Calculated properties

| formula | symmetry | case | theory | remark | result | observed |
|---|---|---|---|---|---|---|
| tetragonal Al₄CoPtRu₂ | P4/mmm, no. 123 | - | PBEsol | - | bulk elastic modulus 209 GPa | - |
| monoclinic GaIn₃Se₄ | Pm, no. 6 | - | PBE+D3(BJ) | - | atomic volume 28.0 Å3/atom | - |
| monoclinic Al₃GaN₄ | Cm, no. 8 | neutral N vacancy (site 1 of 4), biaxial ε∥ = -2.25% in (001) ∥ {10-11}_hex of the parent lattice, cell size 32 atoms | PBEsol | - | mean outward NN displacement Δr around the defect -0.044 Å; maximum host-atom displacement 0.108 Å | - |
| monoclinic O₃PbS | P2₁/m, no. 11 | (010)-oriented surface, t_film = 5.3 Å | PBEsol | - | IP 6.17 eV | - |
| cubic MgO | Fm3̄m, no. 225 | N replacing O, 1/27 substitution | SevenNet-l3i5 (machine-learned potential) | - | ΔE_sub 5.18 eV | - |
| tetragonal CuInTe₂ | P4̄m2, no. 115 | sheet, 1-layer slab | PBEsol+D3(BJ) | - | electron affinity 3.62 eV | - |
| rhombohedral C₄Si | R3m, no. 160 | neutral C vacancy (site 7 of 8), 40-site supercell, μ_Si at the Si-rich limit | rSCAN | doubtful: it includes the strain energy of another functional's geometry | E_form 2.64 eV | - |
| zinc-blende GaP | F-43m | Se substituting for P, 1 in 16 | PBEsol | - | ΔE_sub 0.85 eV | - |
| chalcopyrite MgSiN2 | I-42d | (110) surface, 6.5 Å film | PBE | - | calculated minimum direct energy gap 2.590 eV | MgSiN2 (Pna21): smallest direct gap = 6.35 eV (film, optical transmittance) |
| trigonal O₄PtRh | P3m1, no. 156 | - | r2SCAN | doubtful | DOS near EF (about ±0.4 eV) 0.443 states/eV per atom | - |
| Mg14SiGeN12 | I222 | - | BLYP | doubtful: it includes the strain energy of another functional's geometry | mixing energy relative to Mg₇SiN₆ and Mg₇GeN₆ in the Ibam structure 2.365 meV/atom | - |
| double perovskite Ba₂NaO₆Os | - | - | vdW-DF-C09 | doubtful | DOS near EF (about ±0.4 eV) 0.404 states/eV per atom; largest local magnetic moment (spin contribution) 0.001 μ_B | - |
| rhombohedral Ge₃Sn | R3m, no. 160 | - | r2SCAN | - | unit cell dimension a 4.179 Å; unit-cell parameter c 20.50 Å | - |
| NaSr2O6Cl | Fm-3m | - | PBE+D3 | - | calculated largest energy gap near the Fermi level 2.160 eV; calculated gap between the highest occupied and lowest unoccupied levels 1.220 eV | - |
| monoclinic CoGePdSi | P2₁, no. 4 | - | MACE-MPA-0 (machine-learned potential) | - | atomic volume 13.5 Å3/atom | - |
| orthorhombic Co₄Ge₃HfSiZr | Amm2, no. 38 | - | MACE-MPA-0 (machine-learned potential) | - | atomic volume 14.3 Å3/atom | - |